First-principles data

B1WC run on Sn₃AsO₄F₃ in R3, keeping the Sn₃PO₄F₃ lattice finished: calculated smallest direct gap = 4.556 eV
hybrid DFT (HSE06) run on NbRuAs in F-43m finished: calculated smallest direct gap = 2.522 eV
mBEEF run on stannite Cu₂CdSiTe₄ in I-42m, +2% (110) biaxial strain finished: calculated smallest direct gap = 0.577 eV
hybrid DFT (HSE06) run on PbSiO₄ in P2/c finished: calculated smallest direct gap = 2.444 eV
DFT (r2SCAN) run on InGa₂P₂As in I-4m2, (001) plane strained biaxially by +3.6%, remaining dimensions unchanged finished: calculated smallest direct gap = 0.689 eV
HSE06+D3 run on 3R-WS₂ finished: calculated smallest direct gap = 2.428 eV; vs lab value: smallest direct gap = 2.06 eV (3R, 77 K, A exciton transition energy, exciton binding not added)
hybrid DFT (HSE06) run on SrTiO₃ in P2₁/m, uniaxial strain ε = +3% along [001] finished: calculated smallest direct gap = 5.857 eV; vs lab value: unstrained SrTiO3 (Pm-3m): smallest direct gap = 3.85 eV (spectroscopic ellipsometry at room temperature)
DFT (LDA) run on K₄IClBr₂ in I-4, +0.75% (001) biaxial strain finished: calculated smallest direct gap = 3.677 eV
hybrid DFT (HSE06) run on wolframite-type InVO₄ in P2/c, (001) plane strained biaxially by +3%, remaining dimensions unchanged finished: calculated smallest direct gap = 2.975 eV
hybrid DFT (HSE06) run on Au₄BrCl₃ in Amm2 finished: calculated smallest direct gap = 1.770 eV
DFT (r2SCAN) run on Li₂InCl₃ in P-4m2, pressurized to 4 GPa finished: calculated smallest direct gap = 3.512 eV
DFT (r2SCAN) run on SnTiSiGeO7 in P1, on the lattice of SnHfSiGeO7 finished: calculated smallest direct gap = 1.865 eV
HSEsol run on Sc₃InN₄ in P4/mmm finished: calculated smallest direct gap = 1.299 eV
MS-PBEl run on In4AlPAs4 in Imm2, at 1.5 GPa finished: calculated smallest direct gap = 0.589 eV
vdW-DF2 run on B₄NP₂As in Pmm2 finished: calculated smallest direct gap = 0.977 eV
hybrid DFT (HSE06) run on LaLuO3 in R-3 finished: calculated smallest direct gap = 5.854 eV; vs lab value: LaLuO3 (Pnma): optical gap = 5.6 eV (at an unstated temperature, on a single crystal)
DD-r2SCANH run on Mg2CuAlSe4 in I-42m, -3% biaxial strain in the (100) plane finished: calculated smallest direct gap = 3.326 eV
optB86b-vdW run on ZnN₆ in P2₁/c finished: calculated smallest direct gap = 3.859 eV
DFT (PBEsol) run on Ba₂Y₂O₅ in C2/m finished: calculated smallest direct gap = 3.049 eV
LAK run on TlInZnSiTe₄ in I222 finished: calculated smallest direct gap = 0.620 eV
DFT (r2SCAN) run on Rb₂AuF in R-3m finished: calculated smallest direct gap = 2.907 eV
PBEsol+D3 run on AsSBr in P2₁/m finished: calculated smallest direct gap = 1.282 eV
PBEsol0 run on In₂GaN₃ in P-3m1, uniaxial strain ε = +1.5% along [0001] finished: calculated smallest direct gap = 2.178 eV
GW (G₀W₀@HSE06) run on Cd3ZnSe3Te in Pm finished: calculated smallest direct gap = 1.913 eV